First-principles data

CdIn2GeN4 in I-42m; r2SCAN; volume: 14.3 Å³ per atom
Cu3Ga2VO6 in C2/m; r²SCAN+U; volume: 11.1 Å³ per atom
Cd2Sn2Sb3 in R-3m; rev-vdW-DF2; volume: 28.4 Å³ per atom
SrLa2O2(O2)2 in C2/m; r2SCAN; volume: 15.4 Å³ per atom
In4Sn(PF6)4Cl2 in C2; r²SCAN+rVV10; volume: 16.9 Å³ per atom
OsBeGe in P4/nmm; r2SCAN; volume: 12.7 Å³ per atom
Na2Li2Ba5Pb2Sb4 in P-3m1; r2SCAN; volume: 34.5 Å³ per atom
Ca3Fe5GaAs6 in P1; r2SCAN; volume: 19.1 Å³ per atom
AlSb in Pnnm; r²SCAN+rVV10; volume: 29.7 Å³ per atom; vs experiment: AlSb (F-43m): volume 28.86 Å³/atom (diffraction)
Mg2Hg in P4/nmm; r2SCAN; volume: 21.7 Å³ per atom; vs experiment: Mg2Hg (Pnma): volume 21.05 Å³/atom (diffraction)
SnWO4 in P21/c; r2SCAN; volume: 14.3 Å³ per atom; vs experiment: SnWO4 (Pnna): volume 13.65 Å³/atom (diffraction)
WSiTe in P4/nmm; r²SCAN+D4; volume: 19.8 Å³ per atom
CaIrSi in Pnma; r2SCAN; volume: 17.8 Å³ per atom
SrTa4O8 in Cm; r2SCAN; volume: 12.5 Å³ per atom
Li7MgCu4Ge4 in P-43m; PBEsol; volume: 13.1 Å³ per atom
Hg3TeSe2 in Cc; r²SCAN+rVV10; volume: 30.8 Å³ per atom